PET-MAD-S 1.6 (machine-learned potential) predicts that tetragonal CrMoO12TeW (P4) has a volume of 12.6 Å³ per atom.
Experiment gives ZnTe (P63mc) a volume of 27.59 Å³/atom (diffraction). MACE-MPA-0 (machine-learned potential) predicts that hexagonal zinc telluride (P63mc) has a volume of 29.9 Å³ per atom.
In experiments on MnSb (P63/mmc), the volume is 21.26 Å³/atom (diffraction). PBEsol gives hexagonal manganese monoantimonide (P63/mmc) a volume of 19.1 Å³ per atom.
Experimentally, BP (F-43m) has a volume of 11.68 Å³/atom (diffraction). r2SCAN gives zincblende boron monophosphide a volume of 11.6 Å³ per atom.
AM05 predicts that tetragonal Al3GaTe4 (I-42m) has a volume of 26.7 Å³ per atom.
PBEsol predicts that NaAgRe2O8 (I-4) has a volume of 13.6 Å³ per atom.
PBEsol gives cubic BeNi (Pm-3m) a volume of 8.6 Å³ per atom.
PET-OMat-S (machine-learned potential) predicts that tetragonal AgCu3Hf2Sc2 (I4mm) has a volume of 17.9 Å³ per atom.